Task: estimate the PBE result for MgI2O6 [P21].
Answer: theoretical smallest direct gap 3.498 eV

Task: estimate the PBEsol result for NaMgP [#186] (under biaxial strain of +1.5% in the (0001) plane).
Answer: energy relative to the unstrained cell 4.292 meV/atom and mean in-plane stress, positive in tension 1.727 GPa

Task: estimate the PBEsol result for Ti2Nb2MoN5 [#8] (under biaxial strain of +1.2% in the (001) plane).
Answer: lattice constant a 10.33 Å, lattice constant b 3.028 Å, lattice constant c 7.416 Å, density 7.400 g/cm³, mean distance to the nearest neighbour 2.112 Å and shortest distance from Ti to its first shell of neighbours 2.069 Å

Q: What does PBE give for MoReS3Se [P3m1]?
A: The density of states within about 0.2 eV of the Fermi level is 0.407 states/eV per atom.

Q: What does revPBE give for rutile zinc(II) fluoride?
A: The formation energy is -2.19 eV/atom.
In the lab, it shows a formation enthalpy of -764.4 kJ/mol (298 K, fluorine bomb calorimetry).

Q: What does rev-vdW-DF2 give for PtMoS4 [P2/m] (at 0.5 GPa)?
A: The theoretical band gap is 0.00 eV.

Q: What does r²SCAN give for Na4VFe3O8 [#12]?
A: The largest spin moment on one atom is 4.090 μB.

Q: What does RPBE give for MnFeNi2 [Pmmm] (+2% biaxial strain in the (100) plane, other dimensions held)?
A: The density of states within about 0.2 eV of the Fermi level is 0.777 states/eV per atom, the spin polarisation near the Fermi level is -51.81 % and the largest spin moment on one atom is 3.351 μB.

Q: What does PBEsol give for TiTaN2 [P4/mmm] (+1% biaxial strain in the (001) plane)?
A: The density of states within about 0.2 eV of the Fermi level is 0.452 states/eV per atom and the mean in-plane stress, positive in tension is 7.305 GPa.

Q: What does optB88-vdW give for Ir6PbGe [#187]?
A: The theoretical band gap is 0.00 eV.

Q: What does PET-OMat-S (machine-learned potential) give for Sn2Si4CGe5 [P3m1] (remark: without LO-TO splitting)?
A: The highest zone-center phonon is 716 cm-1.

Task: estimate the WC result for CoFe [#221] (under uniaxial strain of +2% in the [111] direction).
Answer: magnetic moment 2.22 μB/atom
Experimentally, CoFe (Pm-3m) has a net moment of 2.42 μB/atom (at room temperature, by vibrating sample magnetometry, on an annealed powder).

Q: What does PET-OMAD-S (machine-learned potential) give for Ag6CSe [P-6m2]?
A: The volume is 17.1 Å³/atom.

Q: What does r2SCAN+rVV10 give for alpha-MnS [Fm-3m] (at 12 GPa) (remark: not the ground state)?
A: The magnetic moment is 2.36 μB/atom.

Q: What does vdW-DF-C09 give for silicon(IV) oxide [#141]?
A: The volume is 8.8 Å³/atom.
Experiment gives SiO2 (P3121) a volume of 12.62 Å³/atom (diffraction).

Task: estimate the SevenNet-l3i5 (machine-learned potential) result for SnSi5Ge6 [#156] (remark: without LO-TO splitting).
Answer: highest zone-center phonon 415 cm-1